First-principles data

With r2SCAN, we obtain for tetragonal chromium zirconium nitride (CrZrN2) in P4/mmm a net spin moment of 0.8 μ_B/atom.
With PBE, we obtain for orthorhombic FeCu5Ga3Sn intermetallic in Cmcm a lattice parameter a of 4.318 Å, a b of 12.41 Å and a unit cell dimension c of 11.19 Å.
With PBE+D3(BJ), we obtain for trigonal Al2B4N5Sb in P3m1 (remark: doubtful: the k-mesh, or the interpolation on it, may be too coarse) a density of states N(E) averaged over approximately E_F ± 0.4 eV of 0.135 states/eV per atom.
Calculations on Zr3TiO8 in P-43m with PBEsol yield a lowest q = 0 optical phonon frequency ν_opt (minus sign if imaginary) of 143.0 cm^-1, an average high-frequency dielectric constant of 5.862, a directionally averaged long-wavelength refractive index of 2.421 and an optical birefringence (extraordinary minus ordinary) of 0.000.
Calculations on CdPbSeTe in R3m with r2SCAN yield an E_f of -0.5 eV per atom.
Calculations on hexagonal lead copper sulfide (Pb2CuS3) in P-6 with PET-OMat-S (machine-learned potential) yield an E_f of -0.2 eV per atom.
With PBE, we obtain for orthorhombic vanadium niobium selenide (VNbSe4) in Cmmm (remark: doubtful: it includes the strain energy of another functional's geometry) an E_f of -0.6 eV per atom.
With rigid-ion Morse (force field), we obtain for cubic ordered Sr0.875Ca0.125TiO3 in Pm-3m (-0.5% biaxial strain in the (111) plane) an E_strained − E_unstrained of 0.717 meV/atom and a mean in-plane stress σ_∥ (positive = tensile) of -1.933 GPa.
With PBEsol, we obtain for orthorhombic titanium cobalt nickel silicide (Ti2CoNi3Si6) in Amm2 (+3% uniaxial strain along [001]) a mean atomic volume of 14 Å³ per atom.
With LDA, we obtain for zinc-blende GaAs (at 3 GPa) an orientationally averaged effective hole mass (harmonic average) of 0.101 m0. In the lab, GaAs (F-43m) at ambient pressure shows a hole mass of 0.51 m_e (300 K).
Calculations on triclinic Fe2SrP4O14 in P-1 (+3% biaxial strain in the (001) plane) with MACE-MPA-0 (machine-learned potential) (remark: not the ground state) yield a mean atomic volume of 13 Å³ per atom. Experiment gives unstrained Fe2SrP4O14 (P-1) a volume of 12.15 Å³/atom (298 K, diffraction).
With PBE+D2, we obtain for SnFeGe in Ima2 (spins ferromagnetic) (remark: doubtful: it includes the strain energy of another functional's geometry) an E_f of 0.0 eV per atom.
Calculations on cubic bismuth telluride (BiTe) in Fm-3m (+1.5% biaxial strain in the (110) plane, other dimensions held) with GFN1-xTB (tight binding) yield an E_strained − E_unstrained of 8.749 meV/atom and a mean in-plane stress σ_∥ (positive = tensile) of 2.842 GPa.
Calculations on rhombohedral ZnGeS3 in R3m with r2SCAN yield a computed bandgap of 0.0 eV.
Calculations on monoclinic gallium aluminum arsenide (Ga2AlAs3) in Cm (Cm order with 50% unlike pairs) with GFN1-xTB (tight binding) yield a mean atomic volume of 23 Å³ per atom.
With HSE06, we obtain for rhombohedral cadmium iodide (CdI2) in R-3m a computed lowest direct band-gap energy E_dir of 3.269 eV. As measured, CdI2 (P63mc) has a smallest direct gap of 3.8 eV (at an unstated temperature, by optical reflectivity, on a single crystal).
With MEAM (force field), we obtain for tetragonal Mn2Co3Ni3 intermetallic in P-4m2 an elastic stiffness coefficient c44 of 87.48 GPa, an isotropic Poisson ratio (VRH) of 0.325, a polycrystalline longitudinal sound velocity of 5.716 km/s, a polycrystalline transverse sound velocity of 2.909 km/s and a θ_D^el of 433.0 K.
With HSE06@PBE, we obtain for trigonal ordered Mg0.25Zn0.75S0.5Se0.5 in P3m1 a computed lowest direct band-gap energy E_dir of 2.441 eV.
With PBEsol, we obtain for TaNbCo4 in P-6m2 (spins ferromagnetic) a net spin moment of 0.3 μ_B/atom.
Calculations on NaLi2CuTiSe4 in P-42m (-2% biaxial strain in the (001) plane) with PBE yield an E_strained − E_unstrained of 3.319 meV/atom and a mean in-plane stress σ_∥ (positive = tensile) of -1.030 GPa.
With PET-OMat-S (machine-learned potential), we obtain for orthorhombic MnMgSeTe in Pmm2 (remark: not the ground state) a mean atomic volume of 30 Å³ per atom.
Calculations on rhombohedral ordered Mg0.5Cd0.5O in R-3m (on the lattice of MgZnO2) with LAK yield a computed lowest direct band-gap energy E_dir of 3.841 eV.
Calculations on rhombohedral lead tin sulfide (PbSnS2) in R3m with PBE yield an orientationally averaged effective hole mass (harmonic average) of 0.597 m0.
Calculations on BiIn3O6 in R3 with PBEsol yield an E_f of -1.5 eV per atom.